## Sc4SSeTe4 [C2/m]
PBE+D3(BJ) results
crystal density: 5.306 g/cm³
mean nearest-neighbour distance: 2.768 Å
lattice parameter a: 19.34 Å
lattice parameter b: 3.881 Å
lattice constant c: 6.727 Å
conventional unit cell angle β: 96.58 degrees

## BiSb3Te6, sheet, +2% biaxial strain in its plane
HSE06@PBE results
electron affinity χ: 4.36 eV

## Hg1 S3 Zn2 [P3m1, #156], -1% equibiaxial strain in (0001)
Stillinger-Weber (force field) results
strain energy: 1.647 meV/atom
direction-averaged in-plane stress σip (positive for tension): -1.198 GPa

## O8 Si1 Sn3 [R-3, #148]
DFT-PBE results
formation energy from the elements: -1.70 eV per atom

## defect chalcopyrite CdIn₂Te₄
hybrid DFT (HSE06) results
theoretical band gap: 1.56 eV
experimental value: band gap 1.27 eV (optical absorption)

## N1 Zr1 [P-6m2, #187]
r2SCAN+rVV10 results
remark: doubtful: it includes the strain energy of another functional's geometry
E − E(P63/mmc): 361.2 meV/atom

## Br16 Nb3 Ta3 [Cm, #8]
rev-vdW-DF2 results
average volume per atom: 25.7 A^3/atom

## Al2 B2 N3 P1 [P3m1, #156]
PBE+D3(BJ) results
average DOS within approximately ±0.2 eV of the Fermi level: 0.224 states/eV per atom

## Al8 B1 Ge5 [R-3m, #166]
DFT-PBEsol results
average DOS within approximately ±0.4 eV of the Fermi level: 0.277 states/eV per atom

## Ba2 O6 Sn1 Ti1 [P4/mmm, #123]
PBEsol+U results
theoretical band gap: 1.88 eV

## fluorite-type NiSi₂
DFT (LDA) results
formation energy from the elements: -0.45 eV per atom
experimental value: formation enthalpy -92.9 kJ/mol (298 K)

## KO3Br [R3m], +2.4% uniaxial strain along [1-100]
PET-OMat-S (machine-learned potential) results
average volume per atom: 19.1 A^3/atom
experimental value: unstrained KO3Br (R3m): volume 16.95 Å³/atom (diffraction)

## zinc-blende GaSb [F-43m, #216], 4 GPa
PBE+D3(BJ) results
Hill shear modulus: 32.57 GPa
aggregate Young's modulus Y (VRH): 84.45 GPa
elastic constant C11: 98.42 GPa
elastic constant C12: 54.40 GPa
elastic constant C44: 42.36 GPa
experimental value: GaSb (F-43m) at ambient pressure: shear modulus 34.2 GPa (isotropic average of measured elastic constants), C12 40.4 GPa (single crystal, 298 K, adiabatic); GaSb (cubic, F-43m) at ambient pressure: C11 88.5 GPa (298 K), C44 43.3 GPa (298 K); GaSb (zincblende, F-43m) at ambient pressure: Young's modulus 88 GPa (isotropic polycrystal average)

## MoW3S2Se6, sheet, +1% biaxial strain in its plane
r2SCAN+rVV10 results
electron effective mass: 0.36 m0

## Pb1 Sn1 Te2 [R-3m, #166]
SCAN results
average volume per atom: 33.1 A^3/atom

## Co5 Nb1 Ta2 Ti2 [P4/mmm, #123], +1.5% equibiaxial strain in (110)
WC results
average DOS within approximately ±0.2 eV of the Fermi level: 1.116 states/eV per atom

## Cu1 La1 [Pm-3m, #221], fixed LaAg cell
vdW-DF-C09 results
theoretical band gap: 0.00 eV

## Al2 Co1 Pt1 [P4/mmm, #123], +1% equibiaxial strain in (001)
DFT (r2SCAN) results
net magnetic moment μ: 0.21 μB/atom

## C1 Mo1 N1 Ti3 [Imm2, #44]
DFT (r2SCAN) results
lattice parameter a: 4.159 Å
lattice parameter b: 4.253 Å
lattice constant c: 8.722 Å
crystal density: 5.716 g/cm³
mean nearest-neighbour distance: 2.041 Å
shortest N–X distance (X in the first shell): 2.049 Å

## C4 Ge1 Si3 [Cm, #8]
DFT-PBEsol results
hole effective mass mh* harmonically averaged over directions: 0.660 m0

## Li2 Nb1 O6 Sb1 [R-3, #148]
DFT-PBE results
electron effective mass: 0.66 m0

## C1 Cr1 Hf1 [Pnma, #62]
DFT-PBE results
crystal density: 10.04 g/cm³
mean nearest-neighbour distance: 2.068 Å
lattice parameter a: 9.438 Å
lattice parameter b: 3.086 Å
lattice constant c: 5.507 Å
average distance from the Cr site to its 3 nearest neighbors: 1.967 Å

## RuFe3C4 [R3], -2.25% biaxial strain in the (11-20) plane
DFT-PBE results
remark: doubtful: it includes the strain energy of another functional's geometry
strain energy: 42.72 meV/atom

## Bi2 Fe1 Lu1 O6 [R-3, #148], 20 GPa
DFT-PBEsol results
net magnetic moment μ: 0.10 μB/atom

## Al1 Fe1 Ni2 [P4/mmm, #123], fixed Ni₂MnFe cell
revPBE results
average DOS within approximately ±0.2 eV of the Fermi level: 0.734 states/eV per atom
Fermi velocity averaged over the Fermi surface: 3.373 10⁵ m/s
spin polarisation in the vicinity of the Fermi level: -43.85 %
highest spin moment of any atom: 2.745 μB

## Ge1 Se4 Sn1 [P-3m1, #164]
MACE-MPA-0 (machine-learned potential) results
remark: doubtful: it includes the strain energy of another functional's geometry
formation energy from the elements: -0.22 eV per atom

## Hf1 S3 [P2₁/m, #11], +4.5% equibiaxial strain in (001)
PBE+D3(BJ) results
theoretical band gap: 1.15 eV
experimental value: unstrained Hf1 S3 (ZrSe3 type, P21/m): optical gap 2.8 eV (optical absorption)

## SnSi5Ge6 [P-4m2]
DFT-PBE results
average volume per atom: 23.1 A^3/atom

## Al11 Mn4 [P-1, #2]
DFT-PBE results
net magnetic moment μ: 0.07 μB/atom

## Co3 Ni1 Si4 [R3, #146], -3% equibiaxial strain in (0001)
DFT-PBE results
average volume per atom: 10.6 A^3/atom

## rhombohedral Sb, -1% equibiaxial strain in (0001)
PET-OMAD-S (machine-learned potential) results
lowest optical-branch frequency at the BZ center (negative for an imaginary mode): 97.56 cm-1

## KSbF6 [P42/mcm], at 10 GPa
PBEsol+D3(BJ) results
electron effective mass: 0.85 m0